Calculated properties

Calculations on CuAl2-type Ta2Ni in #140 (-1% biaxial strain in the (100) plane) with r²SCAN yield a theoretical band gap of 0.00 eV. When unstrained Ta2Ni (C16, I4/mcm) is measured, the band gap is 0 eV (a metal, no gap).
Calculations on ilmenite-type MgTiO3 with HSE yield a theoretical band gap of 5.30 eV. Experiment gives MgTiO3 (R-3) a band gap of 3.7 eV (geikielite).
With HSE06+D3(BJ), we obtain for Sr2SnI6 in #12 (+3% biaxial strain in the (001) plane) a theoretical band gap of 2.88 eV.
With sX-LDA, we obtain for BeO in #176 a theoretical band gap of 7.90 eV. When BeO (wurtzite, P63mc) is measured, the band gap is 10.6 eV.
With DD-r2SCANH, we obtain for HfZrO4 in P-4m2 (1 + 1 superlattice) a theoretical band gap of 6.69 eV.
With LDA, we obtain for VNO2F6 in Cmmm (at 1 GPa) a theoretical band gap of 3.19 eV.
Calculations on BePbZn2S4 in #121 (on the lattice of BeHgZn2S4) with HSE yield a theoretical band gap of 1.26 eV.
With GW (G₀W₀@r2SCAN), we obtain for GaBNP in #26 (-3.6% uniaxial strain along [100], other dimensions held) a theoretical band gap of 1.26 eV.
Calculations on GeSn2Se2Te in #156 with BEEF-vdW yield a theoretical band gap of 0.56 eV.
Calculations on Sc2InAl3N6 in #164 (-0.8% biaxial strain in the (0001) plane) with SCAN0 yield a theoretical band gap of 3.38 eV.
Calculations on Ca2MgVO4 in #65 with HSE (remark: not the ground state) yield a theoretical band gap of 2.71 eV.
Calculations on K2AgLiTeSe in I212121 with GGA-PBEsol yield a theoretical band gap of 1.16 eV.
Calculations on SnGeSi4 in I-4m2 (-2.25% biaxial strain in the (001) plane) with r2SCAN0 yield a theoretical band gap of 1.38 eV.
Calculations on ScZrZn6 in #187 (on the lattice of YZrZn6) with HSE yield a theoretical band gap of 0.00 eV.
With HISS, we obtain for GeSi3 in #8 a theoretical band gap of 1.33 eV.
Calculations on Mg2BiSbO6 in #148 with HISS yield a theoretical band gap of 4.51 eV.
With r²SCAN, we obtain for NbRuIrCo in #47 a theoretical band gap of 0.00 eV.
With HSEsol, we obtain for CaMgLa2 in #25 (remark: doubtful: it relaxed to a cell whose proportions differ from the given one's by over 8%) a theoretical band gap of 0.00 eV.
Calculations on GeTe2 in #14 with HSE06+D3(BJ) yield a theoretical band gap of 0.59 eV. When GeTe2 (phase not stated) is measured, the optical gap is 0.81 eV (film, annealed at 160 °C, partly crystallised, Tauc plot).
With HSE06+D3, we obtain for HfSe2 in #166 (-3% biaxial strain in the (0001) plane) (remark: doubtful: two programs disagree under rev-vdW-DF2) a theoretical band gap of 0.57 eV. Experiment gives unstrained HfSe2 (P-3m1) a band gap of 1.1 eV.
With RS-DDH, we obtain for In3SiCN3 in #6 (on the lattice of Ga3SiCN3) a theoretical band gap of 3.02 eV.
Calculations on KLiF2 in C2/m with LDA yield a theoretical band gap of 5.85 eV.
Calculations on RuPSe in #14 with PBE0 yield a theoretical band gap of 1.46 eV.
With LDA, we obtain for TlIO3 in #160 a theoretical band gap of 1.57 eV.
With HSE, we obtain for CsK2Br3 in Immm (at 2 GPa) a theoretical band gap of 5.78 eV.
Calculations on Zr2ZnAl3 in #194 with HSE yield a theoretical band gap of 0.00 eV.
With sX-LDA, we obtain for TiGaN2 in #123 a theoretical band gap of 0.00 eV.
With DD-r2SCANH, we obtain for Ga3BP4 in R3m (+1% uniaxial strain along [0001]) a theoretical band gap of 1.61 eV.
Calculations on Cd3PBrI2 in Pm (+0.75% uniaxial strain along [010]) with optB86b-vdW yield a theoretical band gap of 1.26 eV.
Calculations on Sb4Se4BrCl3 in P3m1 (-1.2% uniaxial strain along [1-100]) with r2SCAN0 yield a theoretical band gap of 2.24 eV.
Calculations on ZrMoSe3Te in #156 (at 4 GPa) with PBEsol+DMFT yield a theoretical band gap of 0.00 eV.
With HSE, we obtain for Ti2S in P63/mmc a theoretical band gap of 0.00 eV. In experiments on Ti2S (Pnnm), the band gap is 0 eV (metallic, no gap).